Computed values

Crystal	Space group	experiment	Theory	Atomic volume [Å3/atom]
HBr phase III	No. 36	volume 23.36 Å³/atom (diffraction)	PET-OMAD-S+D3(BJ) (machine-learned potential)	19.5
ordered Ba₀.₅Ca₀.₅Cu₄As₂	No. 12	-	MACE-MPA-0 (machine-learned potential)	18.1
ordered PbSi₀.₆Ge₀.₄	No. 8	-	r²SCAN+rVV10	29.8
CaLaGaSn	No. 38	-	SG4	28.4